{"compound": "LaGa2", "space_group": "P6/mmm", "system": "no spin", "method": "DFT (r2SCAN)", "atomic volume [Å^3/atom]": 24, "observed": "LaGa2 (P6/mmm): volume 23.71 Å³/atom (diffraction)"}
{"compound": "Pd3TlH", "space_group": "Pm-3m", "method": "DFT (r2SCAN)", "net magnetic moment μ [μB/atom]": 0.0}
{"compound": "ZrRhCu2", "space_group": "I4/mmm, #139", "method": "DFT (r2SCAN)", "calculated bandgap [eV]": 0.0}
{"compound": "ZnMn2F6", "space_group": "P4_2/mnm, #136", "method": "r2SCAN+U", "ΔHf [eV per atom]": -2.8}
{"compound": "CsCl-type GdRh", "method": "DFT (r2SCAN)", "ΔHf [eV per atom]": -0.8, "observed": "formation enthalpy -140 kJ/mol (298 K, high temperature calorimetry)"}
{"compound": "Hf5TaC4", "space_group": "C2/m, #12", "method": "DFT (LDA)", "G [GPa]": 104, "modulus of elasticity [GPa]": 267}
{"compound": "Hf2AlSi2", "space_group": "P4/mbm, #127", "method": "r2SCAN+rVV10", "atomic volume [Å^3/atom]": 17}
{"compound": "Sc6TcPd5", "space_group": "Cmmm, #65", "system": "(132) slab", "method": "DFT (r2SCAN)", "surface formation energy [J m⁻²]": 1.5}